DFT results

orthorhombic Ge1 Hf3 O8 in Pmmm by r2SCAN+rVV10 => mean electron effective mass 0.37 m_e
hexagonal B5 In1 N6 in P-62m by PET-OMat-S+D3(BJ) (machine-learned potential) => bulk modulus 150 GPa
tetragonal Hf1 O6 Sr2 Ti1 in I4/m by r2SCAN (remark: doubtful) => hole mass (harmonic mean over directions) 2.027 m_e
CsCu2Br3 in Cmcm by HSEsol => theoretical band gap 3.35 eV; vs lab value: optical gap = 3.89 eV (powder, photoluminescence excitation peak at room temperature)